Calculated properties

In3PSb2 [P3m1] / PET-OMat-S (machine-learned potential) (remark: without LO-TO splitting) / highest optical phonon frequency at Γ 278 cm-1
IrPt2NiSi4 [Pm] / LDA / electronic density of states near the Fermi level (within about 0.2 eV) 0.252 states/eV per atom
Sc2Ge2Te5 [P-3m1] / rev-vdW-DF2 / hole conductivity effective mass (directional harmonic mean) 0.641 m_0
Sb2TiAlO6 [Pmm2] / PET-OMat-S (machine-learned potential) / volume per atom 12.7 Å³/atom
delta-MgB2H8 / optB86b-vdW / effective mass of electrons 0.62 m_0
SnSb [P4/mmm], +1.5% [110] uniaxial strain / PBEsol (remark: doubtful) / average vF 11.50 10⁵ m/s
ZrTi3Si3Ge [Pm] / PET-OMAD-S (machine-learned potential) / formation enthalpy -0.83 eV/atom
HfMoN2 [P-6m2] / r2SCAN / volume per atom 12.6 Å³/atom
AsNbSe4, ultrathin sheet / RPBE+SOC (remark: doubtful) / work function φ 5.08 eV
RbCuTiN2 [P-4m2], -3% [100] uniaxial strain / r2SCAN / volume per atom 16.5 Å³/atom
NaSnP [P63mc], +2% biaxial strain in the (10-10) plane / HSE06 / calculated minimum direct band gap 1.550 eV
Ta2NbC3 [C2/c] / PBEsol (remark: doubtful: it includes the strain energy of another functional's geometry) / energy difference ΔE with respect to the Immm ordered configuration 0.578 meV/atom
TiCo2Al [P4/mmm] / PBEsol / formation enthalpy -0.57 eV/atom; vs experimental value: TiCo2Al (Fm-3m): formation enthalpy -220 kJ/mol, or -0.57 eV/atom (powder, 298 K, high-temperature direct synthesis calorimetry)
Cd3SeTe2 [Imm2], -0.75% biaxial strain in the (010) plane / HSE06@PBE / calculated energy gap 1.20 eV
K3Cu3As2 [R-3m], under biaxial strain of +3% in the (0001) plane, other dimensions fixed / LDA / calculated energy gap 1.23 eV
Cs2ZnS2 [Ibam], +1.5% biaxial strain parallel to (001) / LDA / maximum distance from Cs to its first-shell neighbors 3.916 angstrom / strain perpendicular to the (001) plane -0.642 %